Simulation summary

PET-OMAD-S (machine-learned potential) gives AgGaCl3Br (No. 1) (under uniaxial strain of -1% in the [100] direction) a frequency of the lowest Γ-point optical mode (negative values denote imaginary frequencies) of 31.19 cm^-1.
DFT (r2SCAN) gives Ge2Si3 (R-3m) a frequency of the lowest Γ-point optical mode (negative values denote imaginary frequencies) of 63.23 cm^-1, a directionally averaged lattice thermal conductivity κL at 300 K of 75.34 W/m·K, a lattice thermal conductivity perpendicular to the c axis at 300 K of 84.66 W/m·K and a directionally averaged lattice thermal conductivity at 300 K without isotope scattering of 90.14 W/m·K.
DFT (PBEsol) gives ZrCuAg (No. 129) (remark: without LO-TO splitting) a highest Γ-point phonon frequency of 223 cm^-1.
MS-PBEl predicts that WO3 (No. 129) (-3.6% biaxial strain parallel to (100)) (remark: doubtful: the cell's symmetry or starting geometry may have kept it from a lower structure) has a volume per atom of 13.8 Å^3/atom. As measured, unstrained WO3 (P4/nmm) has a volume of 13.83 Å³/atom (diffraction).